## LiGe2 [F-43m]
r2SCAN meta-GGA results
atomic volume: 19.7 Å^3/atom

## monoclinic Na2Ba2B10O17(OH)2 [C2]
r2SCAN meta-GGA results
atomic volume: 10.2 Å^3/atom
experiment: volume = 10.20 Å³/atom (diffraction)